DFT results

LDA predicts that the Y-Ti-Pt compound YTiPt (space group P4/nmm) (cell parameters taken from YScPt) has a calculated VBM–CBM gap of 0.00 eV. HSE06 gives α-NaFeO2-type HfSrN₂ (space group R3̄m) a calculated VBM–CBM gap of 1.17 eV. HISS predicts that potassium sodium hafnium telluride (K₂Na₂HfTe₄) (space group C222) has a calculated VBM–CBM gap of 3.02 eV. HSE06 gives thallium copper sulfide (TlCuS) (space group P4/nmm) a calculated VBM–CBM gap of 0.65 eV. HSE06+D3(BJ) gives Sn₂ZrS₃Se₃ (space group P3m1) (-0.5% equibiaxial strain in (0001)) a calculated VBM–CBM gap of 0.97 eV. r2SCAN+D3(BJ)-ATM gives ordered Sr₀.₅Ba₀.₅O₂ (space group C2/m) a calculated VBM–CBM gap of 2.93 eV. HSE06 gives ordered MoS₀.₅SeTe₀.₅ (space group P3m1) (cell parameters taken from Hf₂SSe₂Te) a calculated VBM–CBM gap of 0.00 eV. r2SCAN gives barium magnesium oxide (BaMg₂O₃) (space group Immm) (at a pressure of 2 GPa) a calculated VBM–CBM gap of 3.75 eV. GW (G0W0 from HSE06) predicts that CdSnZn2Te4 (space group I-4) (-0.75% uniaxial strain along [001]) has a calculated VBM–CBM gap of 1.20 eV. r2SCAN+SOC predicts that kesterite ZnAg₂SiS₄ has a calculated VBM–CBM gap of 2.10 eV. When ZnAg2SiS4 (monoclinic, Pc) is measured, the band gap is 3.28 eV (direct). HSE06+D3(BJ) predicts that ordered W₀.₇₅Mo₀.₂₅S₀.₇₅Se₁.₂₅ (space group P3m1) (at a pressure of 4.5 GPa) has a calculated VBM–CBM gap of 0.63 eV. r2SCAN gives niobium gold boride (NbAuB) (space group P6̄2m) (cell parameters taken from NbNiB) a calculated VBM–CBM gap of 0.00 eV. rMS-RPBEl gives the Be-Ti compound Be₅Ti (space group P6/mmm) (cell parameters taken from Be₅Zr) a calculated VBM–CBM gap of 0.00 eV. HSE06 predicts that tantalum aluminum germanide (Ta₆AlGe) (space group Pm3̄) has a calculated VBM–CBM gap of 0.00 eV. revM06 predicts that HfZrO4 (space group Cmmm) (at 3 GPa) has a calculated VBM–CBM gap of 7.45 eV. HSE06 predicts that NbRh2Pd (space group P4/mmm) has a calculated VBM–CBM gap of 0.00 eV. PBEsol+D3 predicts that PbK₂Se₂O₈ (space group R3̄m) (-0.8% equibiaxial strain in (112̄0)) has a calculated VBM–CBM gap of 2.84 eV. HSE06 gives strontium bismuth hydride (Sr₂BiH₂) (space group I4/mmm) (cell parameters taken from Sr₂BiF₂) a calculated VBM–CBM gap of 0.00 eV. r2SCANh gives 2H-CuAlO2 (space group P63/mmc) (-1.2% biaxial strain in the (11-20) plane) a calculated VBM–CBM gap of 3.31 eV. r2SCANh predicts that bismuth thallium selenide (BiTlSe₃) (space group R3m) (cell parameters taken from BiInSe₃) has a calculated VBM–CBM gap of 0.70 eV. r2SCAN gives Mg₂CaPAs (space group P3m1) a calculated VBM–CBM gap of 1.73 eV. DD-r2SCANH gives Li2BaS2 (space group I4/mmm) a calculated VBM–CBM gap of 3.53 eV. PBEsol predicts that HgLiSeI (space group R3m) has a calculated VBM–CBM gap of 0.18 eV. r2SCAN predicts that hafnium titanium oxide (Hf₂Ti₂O) (space group P4/mmm) (cell parameters taken from Hf₂Zr₂O) has a calculated VBM–CBM gap of 0.00 eV. HSE06 predicts that PbGe3Si (space group Imm2) (-1.5% uniaxial strain along [010]) has a calculated VBM–CBM gap of 0.00 eV. OFR2 gives NbPd2 (space group Immm) (-3% biaxial strain in the (100) plane, other dimensions held) a calculated VBM–CBM gap of 0.00 eV. HSE06 gives ordered Hf₀.₅Ti₀.₅RuO₄ (space group Cmm2) a calculated VBM–CBM gap of 0.00 eV. HSE06 gives the Mg-Ti-Sn compound Mg₅TiSn₂ (space group C222) a calculated VBM–CBM gap of 0.00 eV. HSE06 predicts that YMn2GeSi (space group I4mm) has a calculated VBM–CBM gap of 0.00 eV. HSE06 predicts that Ag₅H₄F (space group C2/m) (cell parameters taken from Na₅H₄F) has a calculated VBM–CBM gap of 0.00 eV. GW (G0W0 from HSE06) gives SrO (space group P42/mnm) (on the lattice of BaO) a calculated VBM–CBM gap of 3.89 eV. Measurements on unstrained SrO (Fm-3m) find a band gap of 5.7 eV. PBEsol predicts that HfScYMgO₆ (space group R3) (-3.6% biaxial (0001) strain at constant perpendicular cell length) has a calculated VBM–CBM gap of 4.60 eV.